{"formula": "6H-CdI2", "sg": "P3m1", "case": "Se substituting for I (site 3 of 6), 4.17% Se", "experimental value": "undoped CdI2 (phase not stated): band gap 3.5 eV", "xc": "PBE+D3", "calculated widest gap near the Fermi level [eV]": 1.970, "calculated gap between filled and empty levels [eV]": 0.000}
{"formula": "MgZn₂O₃", "sg": "P3m1", "case": "Cu-for-Zn substitution (site 3 of 4), 8.33% Cu doping", "experimental value": "MgZn2O3 (alloy, P63mc): band gap 3.99 eV (film, optical transmission)", "xc": "optB86b-vdW+U", "calculated widest gap near the Fermi level [eV]": 0.911, "calculated gap between filled and empty levels [eV]": 0.000}
{"formula": "MgZn5O6", "sg": "P31m", "xc": "PBEsol", "calculated widest gap near the Fermi level [eV]": 1.132, "calculated gap between filled and empty levels [eV]": 1.132}
{"formula": "HfZrGeTiO₈", "sg": "I4̄", "case": "neutral Ge vacancy defect, 60-atom simulation cell", "xc": "HSE06", "remark": "doubtful", "calculated widest gap near the Fermi level [eV]": 2.180}
{"formula": "demicheleite-(I) (bismuth sulfide iodide)", "case": "Se-for-S substitution, 1-in-8 replacement", "experimental value": "undoped BiSI (Pnma): optical gap 1.58 eV (light polarised E perpendicular to c)", "xc": "PBE+D3(BJ)", "calculated widest gap near the Fermi level [eV]": 1.627, "calculated gap between filled and empty levels [eV]": 1.627}
{"formula": "M-yttrium tantalate", "case": "Ti-for-Y substitution, 25% Ti doping", "experimental value": "undoped YTaO4 (C2/c): band gap 5.0 eV (transmittance)", "xc": "PBE", "calculated widest gap near the Fermi level [eV]": 2.787, "calculated gap between filled and empty levels [eV]": 0.193}
{"formula": "gallium(II) telluride (GaTe)", "case": "sheet", "xc": "PBE", "calculated widest gap near the Fermi level [eV]": 1.459, "calculated gap between filled and empty levels [eV]": 1.459}
{"formula": "W₂Mo₂Se₇Te", "sg": "Pm", "case": "neutral Mo vacancy defect (next to 5 Se and 1 Te), 24-atom simulation cell", "xc": "PBE0", "remark": "doubtful", "calculated widest gap near the Fermi level [eV]": 0.711}
{"formula": "Cd6SSe5", "sg": "Cm", "case": "neutral Se vacancy (site 5 of 5), 24-atom cell", "xc": "HSE06@PBE", "calculated widest gap near the Fermi level [eV]": 1.721, "calculated gap between filled and empty levels [eV]": 1.721}
{"formula": "Zn6S5Se", "sg": "P3m1", "case": "Cd substituting for Zn (site 5 of 6), 1 in 18", "xc": "HSE06@PBE", "calculated widest gap near the Fermi level [eV]": 2.710, "calculated gap between filled and empty levels [eV]": 2.710}
{"formula": "SnBiSbSe₄", "case": "Ge-for-Bi substitution in a sheet, 1-in-4 replacement", "xc": "r2SCAN", "calculated widest gap near the Fermi level [eV]": 0.486, "calculated gap between filled and empty levels [eV]": 0.000}
{"formula": "GaP", "sg": "P3m1", "case": "Pb substituting for Ga, 1 in 18", "experimental value": "undoped GaP (phase not stated): band gap 2.2 eV (probably indirect, optical absorption)", "xc": "PBE0", "remark": "doubtful", "calculated widest gap near the Fermi level [eV]": 0.980, "net spin moment of the cell [μB]": 1}
{"formula": "tungsten(VI) oxide (WO₃)", "sg": "P4̄2₁m", "experimental value": "WO3 (P21/c): band gap 2.7 eV (indirect)", "xc": "HSE06@PBE", "calculated widest gap near the Fermi level [eV]": 2.783, "calculated gap between filled and empty levels [eV]": 2.783}
{"formula": "Cs₄WSeO₆", "sg": "P3", "xc": "LDA", "calculated widest gap near the Fermi level [eV]": 2.224, "calculated gap between filled and empty levels [eV]": 2.224}
{"formula": "Ga3AlP4", "sg": "R3m", "case": "Si substituting for Al, 1 in 4", "xc": "PBEsol", "calculated widest gap near the Fermi level [eV]": 1.062, "calculated gap between filled and empty levels [eV]": 0.000}
{"formula": "rock-salt sodium fluoride", "sg": "Fm3̄m", "case": "S-for-F substitution, 1-in-16 replacement", "experimental value": "undoped NaF (Fm-3m): band gap 11.5 eV", "xc": "PBEsol", "calculated widest gap near the Fermi level [eV]": 4.104, "calculated gap between filled and empty levels [eV]": 0.000}